DFT results

Zr2CrZn3 (R-3m) by optB86b-vdW → net magnetization 0.00 μB/atom
HfSeH2 (R-3m) by MACE-MPA-0+D3(BJ) (machine-learned potential) → lowest zone-centre optic mode frequency (negative when imaginary) 49.45 cm^-1
InAg₂PdCo (P3m1), under biaxial strain of +0.8% in the (0001) plane by r2SCAN (remark: without LO-TO splitting) → maximum zone-center phonon frequency (no LO-TO splitting) 207 cm^-1
Ba2ZrSnO6 (Fm-3m) by HISS → calculated energy band gap 6.88 eV [experiment: BaZr0.5Sn0.5O3 (alloy, Pm-3m): band gap 4.2 eV (UV-vis diffuse reflectance at room temperature)]
Ta₂CaSrBa₂O₉ (P-3m1) by LDA → calculated energy band gap 3.20 eV
CdCaSe₂ (R-3m) by EV93 → CBM effective mass 0.18 mₑ
La4Se3O (Pm-3m) by PBEsol → DOS near EF (about ±0.4 eV) 0.545 states/eV per atom, isotropic shear modulus μ (Hill approximation) 42.50 GPa, Hill-averaged Young's modulus 109.1 GPa, highest phonon frequency at q = 0 for the cell used in the calculation 217.6 cm^-1, νH 0.284, isotropic aggregate VP 4.594 km/s
ZnCdBe₂Te₄ (P3m1) by HSE06 → V/N 27.0 Å^3/atom
TiHf₂SiC₄ (P3m1) by rSCAN → E_form -0.31 eV per atom
CrAu₂O₂ (P-3m1), under biaxial strain of -1% in the (0001) plane by HISS → V/N 12.9 Å^3/atom
Sn₂Pb₂SeTe₃ (R3m), under biaxial strain of -0.5% in the (0001) plane by PBEsol (remark: without LO-TO splitting) → maximum zone-center phonon frequency (no LO-TO splitting) 140 cm^-1
ScAg₃Cl₆ (R-3) by PBEsol (remark: doubtful) → orientationally averaged effective hole mass (harmonic average) 0.998 mₑ
Al₄SrS₇ (C2/c), uniaxially strained by +1% along [010] by r2SCAN → V/N 24.5 Å^3/atom
TaAsO5 (P4/nmm) by r²SCAN+D3(BJ) (remark: doubtful) → orientationally averaged effective hole mass (harmonic average) 2.544 mₑ
Li₅H₄F (R-3m) by r²SCAN+D3(BJ) → V/N 7.7 Å^3/atom
TaAs₂ (P-1) by PBEsol → V/N 17.7 Å^3/atom
BaIn₂Cl₂Br₂ (C2/m) by rVV10 → V/N 36.3 Å^3/atom
half-Heusler PbNiHf by PBEsol → bulk modulus 130 GPa
RhScLiAs (F-43m) by PBEsol (remark: doubtful) → static k value 29.3
GaS (R-3m), +1.12% shear strain between [1-100] and [0001] by PBEsol on HSE06 bands+SOC → electron mobility averaged over all directions at 300 K 77.67 cm²/(V s), μh (300 K, directional average) 68.51 cm²/(V s) [experiment: unstrained GaS (P63/mmc): electron mobility 12 cm²/(V s) (Hall mobility), hole mobility 80 cm²/(V s) (295 K)]
KLiMgTe2 (I-4m2) by TASK → CBM effective mass 0.37 mₑ
Cu2HgGeTe2SSe (Cm), +1.2% uniaxial strain along [001] by HSE06 (remark: doubtful) → calculated energy band gap 0.51 eV
Sc₂Cu₂STe₃ (C2), under biaxial strain of +1% in the (100) plane by optPBE-vdW → E_strain 1.107 meV per atom, average in-plane stress (tensile positive) 0.797 GPa
SnPdNi₂ (P4/mmm) by SOGGA11 → DOS near EF (about ±0.4 eV) 0.956 states/eV per atom
Ga₃ScO₆ (P-6m2) by SevenNet-l3i5 (machine-learned potential) → isotropic shear modulus μ (Hill approximation) 43.59 GPa, Hill-averaged Young's modulus 120.6 GPa, elastic tensor component C11 243.8 GPa, elastic tensor component C12 209.6 GPa, elastic tensor component C13 93.60 GPa, elastic tensor component C33 278.4 GPa
ZrGeO₄ (I4₁/a) by DD-RSH-CAM → calculated energy band gap 7.25 eV
TaAuZn4 (P6/mmm) by rMS-RPBEl → V/N 15.2 Å^3/atom
Ga₂Se₃ (Cm) by optB88-vdW → calculated energy band gap 0.58 eV [experiment: Ga2Se3 (phase not stated): band gap 2.0 eV]
zinc-blende CdSe (F-43m), uniaxially strained by +1% along [110] by Stillinger-Weber (force field) → E_strain 0.691 meV per atom, axial stress under uniaxial loading (tensile positive) 0.798 GPa
chalcostibite CuSbS2 (Pnma), +3.6% uniaxial strain along [100], other dimensions held by HSE06 → calculated energy band gap 1.64 eV [experiment: unstrained CuSbS2 (Pnma): band gap 1.5 eV]
AlPtF₆ (C2/m) by LDA (remark: doubtful: it includes the strain energy of another functional's geometry) → E_form -2.39 eV per atom
ThCr2Si2-type Pd₂LaAs₂ by SCAN → DOS near EF (about ±0.2 eV) 0.312 states/eV per atom